DFT results

Formula  Symmetry  System  Theory  Remark  Result  measured
Nb2S5 (niobium sulfide)  I4/mmm  -  SevenNet-l3i5 (machine-learned potential)  without LO-TO splitting  highest optical phonon frequency at Γ 480 cm⁻¹  -
intermetallic Fe2PtNi9  P4/mmm  -  DFT (LDA)  -  density of states within about 0.4 eV of the Fermi energy 1.137 states/eV per atom; spin polarization near the Fermi level -50.62 %; maximum local spin moment 2.773 Bohr magnetons  -
intermetallic TiNbCo6  P4/mmm  -  DFT (LDA)  -  density of states within about 0.2 eV of the Fermi energy 1.177 states/eV per atom  -
PbF2 (lead fluoride)  P41212  -  HSE06@PBE  -  theoretical minimum direct band gap 5.495 eV  PbF2 (Fm-3m): band gap 5.84 eV (298 K, reflectance)
intermetallic Zr2Ag  I4/mmm  uniaxial strain ε = -1% along [100]  MACE-MPA-0 (machine-learned potential)  -  energy relative to the unstrained structure 0.456 meV per atom; uniaxial stress σ (positive in tension) -0.678 GPa  -
ordered ZnIn0.5Al1.5O4  R-3m  lattice parameters set to Zn2GaAl3O8 values  DFT-PBE  -  theoretical band gap 3.2 eV  -
Ti4VCN4  R3m  under biaxial strain of -0.75% in the (0001) plane  GFN1-xTB (tight binding)  -  V/N 9 A^3/atom  -
L12 Fe3Pt  Pm-3m  at 12 GPa  MACE-MPA-0 (machine-learned potential)  -  lowest optical phonon frequency at Γ (imaginary shown as negative) 145.8 cm⁻¹  -
tetragonal SrHfO3  I4/mcm  +2.25% uniaxial strain along [100]  PET-OMat-S (machine-learned potential)  -  energy relative to the unstrained structure 4.598 meV per atom; uniaxial stress σ (positive in tension) 4.687 GPa  -
ordered Ge0.25Si0.75O2  C2  -  rigid-ion Morse (force field)  -  V/N 14 A^3/atom  -
RuNi3SiGe3  Pm  -  DFT-r2SCAN  -  calculated density 8.141 g/cm³; average nearest-neighbor distance 2.351 Å; unit-cell parameter a 5.502 Å; lattice constant b 3.172 Å; unit-cell edge length c 6.114 Å; lattice parameter β (conventional cell) 90.14 °  -
CuBr2 (copper bromide)  -  freestanding sheet  r²SCAN+rVV10  doubtful: it relaxed to a cell whose proportions differ from the given one's by over 8%  IP 6.4 eV  -
YNbO4 (yttrium niobium oxide)  P-4m2  under an applied pressure of 4 GPa  DFT-PBE  -  unit-cell parameter a 3.572 Å; unit-cell edge length c 5.383 Å; calculated density 5.942 g/cm³; average nearest-neighbor distance 2.094 Å; shortest O–neighbor distance in the first coordination shell 2.019 Å; d_max from O to its first coordination shell 2.579 Å  YNbO4 (C2/c) at ambient pressure: density 5.52 g/cm³
ordered Mg0.25Cd0.25Zn0.5O  P3m1  -  DFT-PBE  -  G_Hill 33.45 GPa; Young's modulus E in the Hill approximation 91.32 GPa; c11 157.4 GPa; c12 87.13 GPa; c13 85.64 GPa  -
HfSiC2  R3m  +2.25% biaxial strain in the (0001) plane, other dimensions held  DFT-PBE  -  average nearest-neighbor distance 1.999 Å; shortest Hf–neighbor distance in the first coordination shell 2.133 Å; d_max from Hf to its first coordination shell 2.233 Å  -
Ga6TeSe2S3  Cm  -  PBE+D3(BJ)  -  average nearest-neighbor distance at the 4-coordinate Ga site 2.446 Å  -
MnNbAs2 (manganese niobium arsenide)  P-3m1  under biaxial strain of +2% in the (0001) plane  DFT-PBEsol  -  V/N 16 A^3/atom  -
AgInBi2  Immm  -  MACE-MPA-0 (machine-learned potential)  doubtful: it relaxed to a cell whose proportions differ from the given one's by over 8%  V/N 29 A^3/atom  -
Ta2Pt2SSe7  Pm  +0.75% biaxial strain in the (001) plane  DFT (LDA)  -  density of states within about 0.4 eV of the Fermi energy 0.368 states/eV per atom  -
intermetallic CoAuCu2Sn4  P2/m  -  MACE-MPA-0 (machine-learned potential)  -  B0 78 GPa  -
intermetallic Cd2AgIn  F-43m  -  DFT-PBEsol  -  lowest optical phonon frequency at Γ (imaginary shown as negative) 64.58 cm⁻¹  -
ordered Sn0.375Si0.625  P3m1  -  PET-OMAD-S (machine-learned potential)  -  G_Hill 27.86 GPa; Young's modulus E in the Hill approximation 72.81 GPa; c11 96.62 GPa; c12 45.79 GPa; c13 38.33 GPa; c33 130.3 GPa  -
ordered AgCl0.25I0.75  P3m1  -  PBE+D3(BJ)  -  theoretical band gap 1.1 eV  -
CoTe  P63/mmc  -  DFT-PBE  -  density of states within about 0.2 eV of the Fermi energy 0.906 states/eV per atom; mean carrier speed at the Fermi energy 3.337 10⁵ m/s  -
intermetallic Ti2TaNi2Al11  P4mm  under biaxial strain of +2% in the (100) plane  EAM (force field)  -  energy relative to the unstrained structure 1.900 meV per atom; mean in-plane stress (negative in compression) 0.860 GPa  -
W5GeSi2  Ima2  +2.4% (100) biaxial strain, out-of-plane dimension fixed  PET-MAD-S 1.6 (machine-learned potential)  -  energy relative to the unstrained structure 30.47 meV per atom; mean in-plane stress (negative in compression) 13.22 GPa  -
GeHf2O6  C222  +0.5% biaxial strain in the (100) plane  HSE06@PBE  -  theoretical minimum direct band gap 6.108 eV  -
intermetallic MnMg  Pm-3m  -  DFT-PBEsol  not the ground state; doubtful  density of states within about 0.2 eV of the Fermi energy 0.829 states/eV per atom; mean carrier speed at the Fermi energy 3.332 10⁵ m/s; spin polarization near the Fermi level -34.72 %  -
ScRh3C (scandium rhodium carbide)  Pm-3m  lattice parameters set to ErRh3C values  DFT-PBEsol  without LO-TO splitting  highest optical phonon frequency at Γ 374 cm⁻¹  -
ordered FeTe0.5Se0.5  P4mm  -  rVV10  not the ground state  density of states within about 0.2 eV of the Fermi energy 0.927 states/eV per atom; mean carrier speed at the Fermi energy 2.160 10⁵ m/s; spin polarization near the Fermi level -36.50 %; maximum local spin moment 0.402 Bohr magnetons  -
ordered Sn0.5Ge0.5S  Pmn21  -  HSEsol  -  theoretical minimum direct band gap 1.566 eV  -
Hf4C3Si  P63/mmc  -  PET-MAD-S 1.6 (machine-learned potential)  -  c44 143.2 GPa; Voigt-Reuss-Hill Poisson ratio ν_VRH 0.228; polycrystalline longitudinal elastic wave velocity vl 5.489 km/s; isotropic aggregate VS 3.259 km/s; elastic Debye temperature θD 445.4 K  -